| Compound | Space group | System | measured | Method | Remark | Result |
|---|---|---|---|---|---|---|
| Ba2CaUO6 (010) | P21/c | 12.2 Å thick film | - | DFT-HSE06 | - | average nearest-neighbor distance 2.160 angstrom; slab thickness d between the centres of the outermost atoms 11.15 angstrom; shortest interatomic distance d_min 1.908 angstrom |
| WPd3Cu2 (110) | P4/mmm | 3.9 Å thick film | - | DFT-r2SCAN | - | average nearest-neighbor distance 2.549 angstrom; slab thickness d between the centres of the outermost atoms 2.047 angstrom; shortest interatomic distance d_min 2.532 angstrom |
| Hf2RhAu3 (110) | P4mm | 7.4 Å thick film | - | DFT-r2SCAN | - | average nearest-neighbor distance 2.753 angstrom; slab thickness d between the centres of the outermost atoms 5.105 angstrom; shortest interatomic distance d_min 2.604 angstrom |
| Cu11Al (10-10) | P-62m | 11.4 Å thick film | - | DFT-r2SCAN | - | average nearest-neighbor distance 2.478 angstrom; slab thickness d between the centres of the outermost atoms 10.01 angstrom; shortest interatomic distance d_min 2.439 angstrom |
| La4As2TeS | Imma | (110) surface, 12.2 Å film | - | DFT-r2SCAN | - | average nearest-neighbor distance 2.983 angstrom; slab thickness d between the centres of the outermost atoms 10.01 angstrom; shortest interatomic distance d_min 2.848 angstrom |
| LaYbSe3 | Cmcm | - | a = 4.062, b = 13.094, c = 9.932 Å (on the paper's own axes) | DFT-r2SCAN | doubtful: two programs disagree under PBEsol | average nearest-neighbor distance 2.816 angstrom; unit-cell parameter a 4.076 angstrom; lattice parameter b 13.17 angstrom; Se–neighbour distance averaged over the 2 closest atoms 2.795 angstrom |
| TiRhAs (10-10) | P-62m | 22.3 Å thick film | - | DFT-r2SCAN | - | average nearest-neighbor distance 2.501 angstrom; slab thickness d between the centres of the outermost atoms 21.02 angstrom; shortest interatomic distance d_min 2.402 angstrom |
| VMo2 (001) | P21/m | 14.9 Å thick film | - | DFT-r2SCAN | - | average nearest-neighbor distance 2.534 angstrom; slab thickness d between the centres of the outermost atoms 13.33 angstrom; shortest interatomic distance d_min 2.407 angstrom |
| Ru2NiAl2 | I4mm | (110) surface, 6.2 Å film | - | DFT-r2SCAN | - | average nearest-neighbor distance 2.478 angstrom; slab thickness d between the centres of the outermost atoms 4.337 angstrom; shortest interatomic distance d_min 2.384 angstrom |
| Ti4Nb3Pt2 (0001) | P-3m1 | 8.4 Å thick film | - | DFT-r2SCAN | - | average nearest-neighbor distance 2.631 angstrom; slab thickness d between the centres of the outermost atoms 7.207 angstrom; shortest interatomic distance d_min 2.548 angstrom |
| Sc4RhPd3 (110) | P4/mmm | 9.1 Å thick film | - | DFT-r2SCAN | - | average nearest-neighbor distance 2.730 angstrom; slab thickness d between the centres of the outermost atoms 6.997 angstrom; shortest interatomic distance d_min 2.598 angstrom |
| MnPd4Al5 | P4/mmm | (110) surface, 6.4 Å film | - | DFT-r2SCAN | - | average nearest-neighbor distance 2.587 angstrom; slab thickness d between the centres of the outermost atoms 4.545 angstrom; shortest interatomic distance d_min 2.552 angstrom |
| SrGeF | - | (11-20)-oriented slab, approximately 8 Å thick, indexed in the ordered unit cell, with Si on the outermost Ge sites | - | DFT-PBEsol | - | average nearest-neighbor distance 2.422 angstrom; distance between the outermost atomic planes 6.429 angstrom; substituent–host nearest-neighbor distance in the film 2.441 angstrom |
| HfTa2NbC4 | R3m | (11-20) surface, 6.3 Å film | - | DFT-r2SCAN | - | average nearest-neighbor distance 2.114 angstrom; slab thickness d between the centres of the outermost atoms 4.771 angstrom; shortest interatomic distance d_min 2.061 angstrom |
| Ca2Zn3In (010) | Cm | 4.5 Å thick film | - | DFT-r2SCAN | - | average nearest-neighbor distance 2.733 angstrom; slab thickness d between the centres of the outermost atoms 2.615 angstrom; shortest interatomic distance d_min 2.479 angstrom |
| BaSrCdAs2 | Cmc21 | (110) surface, 8.7 Å film | - | DFT-HSE06 | - | average nearest-neighbor distance 2.825 angstrom; slab thickness d between the centres of the outermost atoms 8.135 angstrom; shortest interatomic distance d_min 2.610 angstrom |